DFT results

[SevenNet-l3i5+D3(BJ) (machine-learned potential)] In2PAs (P-4m2), [001], [100] shear strain component = +4.5% (remark: without LO-TO splitting): ω_max(Γ) = 322 cm-1
[RPBE] Ge2ZrTiO8 (P-42m) (remark: doubtful: it includes the strain energy of another functional's geometry): formation energy per atom = -2.03 eV per atom
[PET-OMat-S (machine-learned potential)] L12 MnNi3, (111) plane strained biaxially by -0.5%: strain energy = 0.718 meV per atom, half-trace of the in-plane stress tensor (compression negative) = -2.066 GPa
[DFT-r2SCAN] CaCdGeP2 (P63mc), under uniaxial strain of -1% in the [11-20] direction: strain energy = 0.640 meV per atom, longitudinal stress in uniaxial tension (+) or compression (−) = -0.873 GPa
[MACE-MPA-0 (machine-learned potential)] Zr3Nb2O10 (C2/m), -2.4% uniaxial strain along [100], other dimensions held: strain energy = 6.687 meV per atom, longitudinal stress in uniaxial tension (+) or compression (−) = -8.192 GPa
[DFT-PBE] InAlSb2 (R3m), [11-20], [0001] shear strain component = +4.5%: average nearest-neighbor distance ⟨dNN⟩ = 2.733 Å, shortest center-to-vertex distance in the Al coordination polyhedron = 2.693 Å, maximum first-shell Al–neighbour separation r_max = 2.765 Å
[DFT-PBE] HfZr4N5 (R-3m): cell parameter a = 3.241 Å, lattice parameter c = 39.72 Å, ρ = 8.456 g/cm3, average nearest-neighbor distance ⟨dNN⟩ = 2.280 Å, shortest center-to-vertex distance in the Zr coordination polyhedron = 2.288 Å, maximum first-shell Zr–neighbour separation r_max = 2.328 Å
[DFT-PBEsol] wurtzite InSb (P63mc), +0.75% shear strain between [0001] and [11-20] (remark: without LO-TO splitting): ω_max(Γ) = 175 cm-1; vs measured: unstrained InSb (F-43m): highest zone-centre phonon = 184.8 cm⁻¹
[DFT-PBEsol] Zn2ScAl3O8 (Cm): calculated E_gap = 2.71 eV
[DFT-r2SCAN] BaCoF4 (Cmc21): net magnetic moment μ = 0.00 μ_B/atom
[PBEsol+D3(BJ)] Ag2CuSn (P21/m): calculated E_gap = 0.00 eV
[PET-OMat-S (machine-learned potential)] Ti2C (Fd-3m): compression modulus = 137 GPa
[DFT-PBE] cubic K2SiF6 (Fm-3m), -1.6% uniaxial strain along [001] (remark: doubtful): hole eff. mass (directional harmonic avg.) = 6.171 m_e
[rev-vdW-DF2] LaCuGa2 (Cmmm), at a pressure of 9 GPa: atomic volume = 18.8 Å3/atom
[DFT-PBEsol] Y2PCl3 (P4/mmm), (100) in-plane biaxial strain of +1.5%, no out-of-plane cell relaxation (remark: doubtful): N(E) within ~0.2 eV of EF = 0.243 states/eV per atom
[PET-OMat-S (machine-learned potential)] LiSb3Se8 (P21/c), at a pressure of 3 GPa: atomic volume = 25.1 Å3/atom
[DFT (LDA)] Bi3Sb3SeS2Te6, sheet, +0.8% biaxial strain in its plane (remark: doubtful): E_vac − E_VBM = 5.21 eV
[MS2] CuAlNBr (R3m): N(E) within ~0.2 eV of EF = 0.377 states/eV per atom, ⟨vF⟩ = 3.240 10⁵ m/s
[revTPSS] cubic CaTiO3 (Pm-3m) (remark: doubtful): hole eff. mass (directional harmonic avg.) = 1.132 m_e
[DFT-HSE06] K2PdBr3Cl (Amm2): calculated direct band gap = 2.551 eV
[DFT-PBE] TiTaAg2 (P2/m): average Ag-site bond length (12 nearest neighbors) = 2.919 Å
[DFT-PBE] TaMoS2Se2 (P-6m2): N(E) within ~0.2 eV of EF = 0.445 states/eV per atom
[optB86b-vdW] Sn (Ia-3): N(E) within ~0.2 eV of EF = 0.320 states/eV per atom
[SevenNet-l3i5 (machine-learned potential)] Cd2HgS2Se (P3m1): formation energy per atom = -0.47 eV per atom
[DFT-PBE] ZnSiO3 (Ibam): cell parameter a = 9.470 Å, unit cell dimension b = 11.01 Å, lattice parameter c = 5.532 Å, ρ = 3.257 g/cm3, average nearest-neighbor distance ⟨dNN⟩ = 1.702 Å, shortest center-to-vertex distance in the Si coordination polyhedron = 1.635 Å; vs measured: ZnSiO3 (amorphous): density = 3.86 g/cm³ (glass)
[DFT-PBEsol] Na2Zn2CSe (P4mm): compression modulus = 29 GPa
[Tersoff (force field)] Ge3Si (P-4m2), +0.75% uniaxial strain along [100]: atomic volume = 22.0 Å3/atom
[DFT-PBE] SnGe7 (Pmm2): atomic volume = 25.5 Å3/atom
[SevenNet-l3i5 (machine-learned potential)] HfWO4 (Cmmm) (remark: doubtful: it relaxed to a cell whose proportions differ from the given one's by over 8%): lowest zone-centre optic mode frequency (negative when imaginary) = 79.06 cm-1
[PET-MAD-S 1.6 (machine-learned potential)] ScAuGe (F-43m): vL (polycrystal) = 4.197 km/s, vt (polycrystal) = 2.111 km/s, Debye characteristic temperature from elastic data = 258.4 K
[EAM (force field)] Mo2Pt3Pd (Pmm2), (001) plane strained biaxially by +1%: atomic volume = 15.6 Å3/atom
[MACE-MPA-0 (machine-learned potential)] Co4Al3Fe (P4/mmm): second-order elastic constant C44 = 137.2 GPa